Computed values

- Ba3SnTi2O9 (space group P4/mmm): optB88-vdW (remark: doubtful: it includes the strain energy of another functional's geometry) ΔEf -3.1 eV/atom
- BaSrZrHfO6 (space group F-43m): PBE0@PBE calculated direct band gap 5.976 eV
- Ag3Cu2In (space group P-6m2), ε_biax = +1.5% in the (0001) plane: DFT (PBE) lattice strain Δd/d0 of the (0001) planes -1.109 %
- Ta12Pt2AgAl (space group P2/m): DFT (PBE) calculated bandgap energy 0.0 eV
- In5GaN3As3 (space group Cm): DFT (PBEsol) density 6.229 g/cm3, average nearest-neighbor distance ⟨dNN⟩ 2.262 Å, unit cell dimension a 12.75 Å, lattice constant b 3.858 Å, lattice constant c 10.83 Å, interaxial angle β in the conventional cell 114.3 °
- MnP4 (space group I4/mmm), started as Immm: DFT (PBEsol) (remark: not the ground state) ΔEf 0.1 eV/atom
- InGaAl2O6 (space group R3), -3.6% biaxial strain in the (0001) plane, other dimensions held: PBE+D3(BJ) me* 0.35 m_0
- B5P3As2 (space group R3m), +3% biaxial strain in the (0001) plane, other dimensions held: SCAN me* 0.33 m_0
- MnWB2 (space group Amm2): PET-OMat-S (machine-learned potential) lowest ω_opt(Γ) (< 0 if imaginary) 202.0 1/cm
- GaTe, ultrathin sheet, uniaxial strain εxx = -0.75%, x ∥ shortest lattice vector: DFT (PBEsol) calculated direct band gap 2.004 eV
- InAu3O2 (space group Cmme): DFT (PBE) (remark: doubtful: it includes the strain energy of another functional's geometry) ΔEf -0.1 eV/atom
- In3AlB2N6 (space group Cm): r2SCAN meta-GGA density 5.715 g/cm3, average nearest-neighbor distance ⟨dNN⟩ 1.797 Å, unit cell dimension a 13.36 Å, lattice constant b 2.898 Å, lattice constant c 8.704 Å, interaxial angle β in the conventional cell 124.6 °
- V4Ni4SnSi3 (space group P-43m), -2.4% uniaxial strain along [111]: DFT (PBE) maximum local spin moment 1.187 μ_B, strain energy Es 5.327 meV/atom, σ_uniaxial (tensile > 0) -4.852 GPa
- TiCoGe (space group P-62m), +1.5% biaxial strain in (0001), no Poisson relaxation: DFT (PBEsol) electronic DOS in a window of about ±0.2 eV centered on the Fermi energy 0.951 states/eV per atom, spin polarisation in the vicinity of the Fermi level 1.25 %, maximum local spin moment 0.036 μ_B
- Ti2Se3S3, sheet: MACE-MPA-0 (machine-learned potential) (remark: doubtful) lowest ω_opt(Γ) (< 0 if imaginary) 47.85 1/cm
- TiSSe (space group P3m1): PBE+D3(BJ) ΔEf -1.3 eV/atom
- CO2 (space group P6222), at 6 GPa: MACE-MPA-0+D3(BJ) (machine-learned potential) cell volume per atom 8 Å^3/atom; vs expt.: CO2 (Pa-3) at ambient pressure: volume 14.82 Å³/atom (150 K, diffraction)
- ordered Mg0.5Cd0.5S (space group R-3m), +1.5% biaxial strain in (0001), no Poisson relaxation: TASK (remark: doubtful) hole eff. mass (directional harmonic avg.) 0.737 m_0
- LiBiCl4, ultrathin sheet: DFT (PBEsol) ionisation energy 7.5 eV
- PtAu2 (space group Cmcm): DFT (PBE) (remark: doubtful) electronic DOS in a window of about ±0.2 eV centered on the Fermi energy 0.390 states/eV per atom
- HfZrTi2O8 (space group P422), -4.5% strain applied along the [110] axis: r2SCAN meta-GGA strain energy Es 13.71 meV/atom, σ_uniaxial (tensile > 0) -9.191 GPa
- Sr2ZrTiO6 (space group Fm-3m), -3% strain applied along the [001] axis: DFT (PBE) strain energy Es 11.72 meV/atom, σ_uniaxial (tensile > 0) -9.658 GPa
- ordered SnS0.5Se0.5 (space group Fd-3m): PET-OMat-S (machine-learned potential) cell volume per atom 26 Å^3/atom
- Mo2RuN3 (space group P-6m2): DFT (PBEsol) (remark: without LO-TO splitting) highest-frequency Γ mode without LO–TO splitting 648 1/cm